DFT results

formula	symmetry	case	measured	theory	cell volume per atom [Å^3/atom]
hexagonal SnNaN	P63mc	-	volume 17.44 Å³/atom (220 K, diffraction)	DFT-r2SCAN	17.4
SrFe2O4	P21/c	-	volume 14.32 Å³/atom (diffraction)	r²SCAN+U	14.4
mullite-type Al4Bi2O9	-	-	volume 11.90 Å³/atom (diffraction)	DFT-r2SCAN	11.9
orthorhombic MnO3H3	P212121	-	-	r²SCAN+U+rVV10	7.5
tetragonal ordered Rb0.5K1.5S	P-4m2	-	-	DFT-HSE06	35.4
orthorhombic CoNa2GeO4	Pmn21	-	CoNa2GeO4 (Pc): volume 13.38 Å³/atom (diffraction)	r²SCAN+U	13.3
NbSiSeBr7	C2	no spin	-	r²SCAN+D4	31.7
tetragonal TiCa2BaO5	I4/mcm	-	-	r²SCAN+U	14.6
MgH2	Fd-3m	-	MgH2 (P42/mnm): volume 10.27 Å³/atom (diffraction)	DFT-r2SCAN	8.5
monoclinic AgP4Br	P21	-	-	DFT-r2SCAN	23.0
Gd4C2NF	R-3m	-	-	DFT-r2SCAN	16.7
monoclinic CoNa4O4	P21/c	-	-	DFT-r2SCAN	13.6
tetragonal FeCsF5	P4/mmm	-	-	r²SCAN+U	18.7
MgMo2O7	R-3	-	MgMo2O7 (P21/c): volume 15.68 Å³/atom (diffraction)	DFT-r2SCAN	19.0
rhombohedral Pt3FeLiO8	R-3m	-	-	DFT-r2SCAN	12.0
monoclinic CrCsP2S7	C2	-	volume 24.93 Å³/atom (290 K, diffraction)	DFT-PBE	27.5
tetragonal Al4Fe8Hf	I4/mmm	-	-	DFT-r2SCAN	13.5
tetragonal TiKF4	P4/mmm	-	-	HSE06+D3	16.5
LiAsSe2	Cc	-	volume 21.74 Å³/atom (100 K, diffraction)	rev-vdW-DF2	21.5
tetragonal SnBaK2Se4	I-42m	-	-	DFT-r2SCAN	31.5
Cs2RbKRu2O8	P-3m1	-	-	DFT-r2SCAN	20.9
hexagonal Pb3Cs5F15	P63mc	-	-	r²SCAN+rVV10	20.4
cubic Ni13Co8Nb2B6	Fm-3m	-	-	DFT-PBEsol	9.6
trigonal ThCs2F6	P-3m1	-	-	DFT-r2SCAN	21.5